Within HSE06, LiSm2OsO6 (space group P21/c) (remark: 4f levels left out) is found to have a calculated band gap of 2.45 eV.
PbCs2Br4 (space group I4/mmm, no. 139) was studied in HSE06, where its calculated band gap equals 2.75 eV.
Within HSE06, Zn3NaRbO4 (space group Cm, no. 8) is found to have a calculated band gap of 2.93 eV.
Within PBEsol, Cr2Nb2C3 (space group P4/mmm, no. 123) is found to have a calculated band gap of 0.00 eV.
Within HSEsol, InBiTe2 (space group R-3m, no. 166) (remark: without spin-orbit coupling) is found to have a calculated band gap of 0.00 eV.
CaBa3P2Cl2 (space group Cm, no. 8) was studied in HSE06, where its calculated band gap equals 1.91 eV.
Within HSE06, Cd2Ge2As3P (space group C2, no. 5) is found to have a calculated band gap of 0.73 eV.
Sc2BaTe4 (space group Pnma, no. 62) was studied in r²SCAN+rVV10, where its calculated band gap equals 0.66 eV.
LaCu7O12 (space group Im-3) was studied in r²SCAN+U, where its calculated band gap equals 0.60 eV.
Within HSE06, CuYBaS3 (space group Cmcm, no. 63) is found to have a calculated band gap of 2.11 eV.
FeMnB3 (space group Cmcm, no. 63) was studied in r²SCAN, where its calculated band gap equals 0.00 eV.
Ga3AlSb4 (space group P-43m) was studied in HSE06, where its calculated band gap equals 1.06 eV.
Within r²SCAN, Rb6Si2O7 (space group P21/c) is found to have a calculated band gap of 3.89 eV.
Sn2Ba3O7 (space group I4/mmm, no. 139) was studied in HSE06, where its calculated band gap equals 3.54 eV.
Within HSE06, sodium indate (space group R-3m, no. 166) is found to have a calculated band gap of 3.65 eV. When it is measured, the band gap is 3.9 eV (rhombohedral delafossite, powder, diffuse reflectance spectroscopy).
Within HSE06, rock-salt lead selenide is found to have a calculated band gap of 0.73 eV. Measurements on it find a band gap of 0.27 eV (cubic, 300 K).